1. SiGe₃ (#160): DFT (r2SCAN) (remark: without LO-TO splitting) highest-frequency Γ mode without LO–TO splitting 405 cm^-1
2. Sn₂Ge₂SSe₃ (#6), (001) biaxial strain, ε = +3%: r2SCAN+rVV10 V/N 26 Å³/atom
3. Rh₂CuAl₄ (#123): MS2 (remark: doubtful: it includes the strain energy of another functional's geometry) heat of formation -0.6 eV per atom
4. Cr3Si-type Nb₃Sb, under an applied pressure of 2 GPa: DFT (r2SCAN) D(E) averaged from about 0.2 eV below to about 0.2 eV above EF 0.496 states/eV per atom, Voigt–Reuss–Hill shear modulus 91.90 GPa, Hill Young's modulus EH 237.5 GPa, second-order elastic constant C11 348.1 GPa, second-order elastic constant C12 111.4 GPa, second-order elastic constant C44 77.53 GPa
5. HfAuGa (#216), (001) biaxial strain, ε = +3%: PBEsol0 theoretical band gap 1.2 eV
6. YRh₄P₃ (#123), lattice parameters set to CaRh₄P₃ values: DFT (PBEsol) phonon-limited basal-plane resistivity at 300 K 30.89 uOhm cm, 300 K lattice-scattering resistivity along c 24.52 uOhm cm, electron-phonon interaction constant lambda 0.320, mean free path of electrons at 300 K 7.409 nm
7. ScYS₃ (#161): DFT (r2SCAN) V/N 23 Å³/atom
8. Pb₄ZnS₃Se₂ (#107): optB88-vdW reciprocal of the direction-averaged inverse hole effective mass 0.990 m_e
9. B4NP2As (R3m): DFT (r2SCAN) mass density 3.735 g/cm³, average nearest-neighbor distance 1.835 Å, cell length a 3.132 Å, lattice constant c 30.48 Å, average B-site bond length (first coordination sphere) 1.901 Å
10. Nb₆AlIn₂C₃ (#8): BEEF-vdW heat of formation -0.5 eV per atom
11. Ru₃ZrSi₂ (#164): DFT (r2SCAN) V/N 14 Å³/atom
12. NiBi₂ (#12), uniaxial strain ε = +0.8% along [001]: DFT (PBEsol) D(E) averaged from about 0.2 eV below to about 0.2 eV above EF 0.456 states/eV per atom, strain energy 0.328 meV atom⁻¹, uniaxial tensile stress (negative in compression) 0.533 GPa
13. NaSrTeI (R3m): PET-OMAD-S (machine-learned potential) second-order elastic constant C44 8.70 GPa, VRH Poisson's ratio 0.261, longitudinal wave velocity of the polycrystalline aggregate 2.631 km/s, polycrystalline shear wave velocity 1.496 km/s, Debye characteristic temperature from elastic data 150.4 K
14. B19′ TiPd: DFT (r2SCAN) V/N 16 Å³/atom [measured: TiPd (Pm-3m): volume = 16.08 Å³/atom (diffraction)]
15. AgTeF₆ (#225): vdW-DF-cx D(E) averaged from about 0.2 eV below to about 0.2 eV above EF 0.164 states/eV per atom, Voigt–Reuss–Hill shear modulus 11.28 GPa, Hill Young's modulus EH 31.29 GPa, second-order elastic constant C11 96.50 GPa, second-order elastic constant C12 21.21 GPa, second-order elastic constant C44 3.45 GPa
16. In₃Al₂AsSb₄ (#160), (0001) biaxial strain, ε = -0.5%: SevenNet-l3i5 (machine-learned potential) strain energy 0.378 meV atom⁻¹, average in-plane stress (tensile positive) -0.375 GPa
17. BaSrCu4O4 (I-4m2): PBEsol0 (remark: doubtful: it includes the strain energy of another functional's geometry) enthalpy of mixing ΔH_mix from the I41/amd end members BaCu₂O₂ and SrCu₂O₂ 8.665 meV atom⁻¹
18. La2AgIn3 (P3m1), at 4.5 GPa: MS1 theoretical band gap 0.0 eV
19. Ge₈Si₇C (#160): DFT (r2SCAN) mass density 4.048 g/cm³, average nearest-neighbor distance 2.318 Å, cell length a 3.855 Å, lattice constant c 75.52 Å, average Ge-site bond length (first coordination sphere) 2.368 Å
20. K₂InGaH₄ (#38): DFT (r2SCAN) (remark: doubtful) reciprocal of the direction-averaged inverse hole effective mass 0.178 m_e
21. BaTiS₃ (#167), lattice parameters set to BaHfS₃ values: r2SCANh theoretical band gap 0.8 eV [measured: unstrained BaTiS3 (hexagonal room-temperature phase, P63cm): band gap = 0.3 eV (300 K, scanning tunnelling spectroscopy)]
22. CaMg₇O₈ (#156): DFT (PBEsol) second-order elastic constant C13 94.99 GPa, second-order elastic constant C33 84.47 GPa, second-order elastic constant C44 58.29 GPa, VRH Poisson's ratio 0.354, longitudinal wave velocity of the polycrystalline aggregate 7.011 km/s, polycrystalline shear wave velocity 3.337 km/s
23. MgYCu₂ (#225): DFT (r2SCAN) heat of formation -0.2 eV per atom
24. ZrAg₅O₃ (#157): SevenNet-0 (machine-learned potential) Voigt–Reuss–Hill shear modulus 17.73 GPa, Hill Young's modulus EH 49.35 GPa, second-order elastic constant C11 89.84 GPa, second-order elastic constant C12 65.87 GPa, second-order elastic constant C13 61.72 GPa, second-order elastic constant C33 130.4 GPa